First-principles data

Within r²SCAN, intermetallic SrCa₅Mg₆ [Cmmm] is found to have a formation energy from the elements of -0.1 eV/atom. Within r²SCAN, Sr₂Ni₄GeP₃ [P-4m2] is found to have a formation energy from the elements of -0.7 eV/atom. intermetallic Sc₈CuGa₂ [C2/m] was studied in r²SCAN, where its formation energy from the elements equals -0.3 eV/atom. EuYRh₂B₂N₂ [P4mm] was studied in r²SCAN, where its formation energy from the elements equals -1.2 eV/atom. Within r²SCAN, Ca2TaPt3Si4 [P-4m2] is found to have a formation energy from the elements of -0.9 eV/atom. half-Heusler LiAlSn [F-43m] was studied in r²SCAN, where its formation energy from the elements equals -0.2 eV/atom. Within r²SCAN, intermetallic ScGa₂Sn [P4/mmm] is found to have a formation energy from the elements of -0.4 eV/atom. Within r²SCAN, intermetallic Ta₂V₃W [R-3m] is found to have a formation energy from the elements of -0.2 eV/atom. Within r²SCAN, Ca3Ni6Zn2 [Im-3m] is found to have a formation energy from the elements of -0.2 eV/atom. AgC₃N₂H₆S [P-1] was studied in r2SCAN+rVV10, where its formation energy from the elements equals -0.1 eV/atom. Ba₄BiOTe [Cmcm] was studied in r2SCAN+rVV10, where its formation energy from the elements equals -1.8 eV/atom. Within r2SCAN+rVV10, RbNaWSe4 [P21/m] is found to have a formation energy from the elements of -0.9 eV/atom. the barium silver gallium germanide BaAgGaGe₂ [I-4m2] was studied in r²SCAN, where its formation energy from the elements equals -0.4 eV/atom. In experiments on NaTaO3 (orthorhombic perovskite, Pnma), the formation enthalpy is -1378 kJ/mol (powder, 298 K, oxide melt solution calorimetry with thermochemical cycle). the sodium tantalum oxide NaTaO₃ [Cmcm] was studied in r²SCAN, where its formation energy from the elements equals -2.9 eV/atom. Within r²SCAN, TlH2F3 [C2/c] is found to have a formation energy from the elements of -1.8 eV/atom. Within r2SCAN+rVV10, the strontium ytterbium iodide SrYbI₄ [P2/m] is found to have a formation energy from the elements of -1.8 eV/atom.